{"compound": "PtCu₅", "space_group": "Cmmm, orthorhombic", "system": "+1% uniaxial strain along [001]", "method": "rev-vdW-DF2", "DOS within ~0.2 eV of E_F [states/eV per atom]": 0.319}
{"compound": "NaAl2As2", "space_group": "R-3m", "system": "on the lattice of NaSn2As2", "method": "optB88-vdW", "DOS within ~0.2 eV of E_F [states/eV per atom]": 0.292}
{"compound": "orthorhombic CrAs", "system": "-0.8% biaxial strain in the (100) plane", "method": "GGA-PBE", "DOS within ~0.2 eV of E_F [states/eV per atom]": 0.491, "spin polarization near the Fermi level [%]": -8.56, "maximum local spin moment [μB]": 2.316, "measured": "unstrained CrAs (orthorhombic MnP-type, Pnma): ordered moment 1.7 μB (powder, for Cr, neutron diffraction)"}
{"compound": "ZrMoN₂", "space_group": "P3̄m1, trigonal", "system": "+2% biaxial strain in the (11-20) plane", "method": "DFT-LDA", "DOS within ~0.2 eV of E_F [states/eV per atom]": 0.303, "elastic strain energy [meV per atom]": 17.05, "average of the two in-plane principal stresses (tension taken as positive) [GPa]": 12.75}
{"compound": "Cu6InBi", "space_group": "Pmm2", "method": "PBEsol+D3", "DOS within ~0.2 eV of E_F [states/eV per atom]": 0.299}
{"compound": "Cu", "method": "GGA-PBEsol", "DOS within ~0.2 eV of E_F [states/eV per atom]": 0.296, "average v_F [10⁵ m/s]": 10.98, "ħω_p (directional average) [eV]": 9.120, "direction-averaged ρλ [10⁻¹⁶ Ω m²]": 6.536, "measured": "plasma energy 9 eV (approximate, Drude plasma energy)"}
{"compound": "fcc Ca", "space_group": "Fm-3m", "system": "at 4 GPa", "method": "vdW-DF-cx", "DOS within ~0.2 eV of E_F [states/eV per atom]": 1.008}
{"compound": "RhCuAl", "space_group": "Fmmm, orthorhombic", "method": "DFT-LDA", "remark": "doubtful", "DOS within ~0.2 eV of E_F [states/eV per atom]": 0.616}
{"compound": "Ru₂PdNiSi₄", "space_group": "Pm, monoclinic", "method": "GGA-PBE", "remark": "doubtful", "DOS within ~0.2 eV of E_F [states/eV per atom]": 0.204}
{"compound": "WVS₂Te₂", "space_group": "P3m1, trigonal", "method": "PBE+D3(BJ)", "DOS within ~0.2 eV of E_F [states/eV per atom]": 0.284, "spin polarization near the Fermi level [%]": -56.18, "maximum local spin moment [μB]": 0.696}
{"compound": "diamond cubic Sn", "method": "DFT-LDA", "DOS within ~0.2 eV of E_F [states/eV per atom]": 0.088}
{"compound": "PbSiGe₂", "space_group": "P4̄m2, tetragonal", "system": "on the lattice of SnSiGe2", "method": "GGA-PBEsol", "remark": "doubtful", "DOS within ~0.2 eV of E_F [states/eV per atom]": 0.072}